Calculated properties

NaCaIrH6 [P4/nmm], +1.6% biaxial strain in the (001) plane by mBJ => electron band mass 0.71 m0
Mg2HgSe2Te [#8] by WC => electron band mass 0.13 m0
Au2CdSiS4 [#121] by DFT (PBEsol) => electron band mass 0.08 m0
CdZrSi2O7 [#5], under uniaxial strain of -1.5% in the [100] direction by r2SCAN meta-GGA => electron band mass 0.57 m0
GeS2 [P42/nmc], at 4 GPa by rVV10 => electron band mass 0.19 m0
TiSnPt2S8 [#12], under uniaxial strain of +1.6% in the [001] direction by GFN1-xTB (tight binding) (remark: doubtful) => electron band mass 1.75 m0
Ga3AlBAs5 [#160] by r2SCAN meta-GGA (remark: doubtful: the gap is so narrow that the bands may be inverted) => electron band mass 0.09 m0
C4H12F4O2S2Pb2 [#2], at 4.5 GPa by r²SCAN+rVV10+SOC => electron band mass 1.95 m0
As2SSe2 [#166], under uniaxial strain of -1.2% in the [11-20] direction by vdW-DF-C09 => electron band mass 0.14 m0
PbHg3Te4 [#215] by HSE06 hybrid DFT => electron band mass 0.20 m0
SnSc2Se4 [#166] by rev-vdW-DF2 => electron band mass 1.13 m0
Sr2TaNbN2O4 [P4cc], at 7.5 GPa by r2SCAN meta-GGA => electron band mass 0.56 m0
MgCdZnSe3 [P63mc], at 1.5 GPa by r2SCAN meta-GGA => electron band mass 0.14 m0
HgN6 [#14], +1.5% (100) biaxial strain, out-of-plane dimension fixed by rev-vdW-DF2 (remark: doubtful) => electron band mass 6.71 m0
SrCF [C2/m], -3% biaxial strain in the (001) plane by HSEsol => electron band mass 0.82 m0
NaCrSe2 [#164] by PBEsol+U+SOC => electron band mass 0.35 m0
K5AgO2Se [#123] by HISS (remark: doubtful) => electron band mass 1.12 m0
Li2SnF6 [R3], on the lattice of Li2PbF6 by r2SCAN meta-GGA => electron band mass 0.86 m0
LiScHf2O6 [#146] by HSE06 hybrid DFT => electron band mass 1.52 m0
Pb5CdSeTe5 [#156] by TASK => electron band mass 0.17 m0
YInPt2O7 [#74] by HISS => electron band mass 1.45 m0
Rb3MnO4 [I-42m] by TM => electron band mass 1.05 m0
SbOBr [#129] by rev-vdW-DF2 => electron band mass 0.39 m0
bismuthinite (Bi2S3) [#62] by rev-vdW-DF2 => electron band mass 0.51 m0; vs experimental value: electron mass 0.76 m_e (polycrystal, 3.4e+19 carriers per cm³, 295 K)